Crystal	Symmetry	Case	Method	Volume per atom [Å³ per atom]	expt.
ZnO	R3m	+3% uniaxial strain along [0001]	PBEsol+D3(BJ)	11.8	unstrained ZnO (P63mc): volume = 11.80 Å³/atom (diffraction)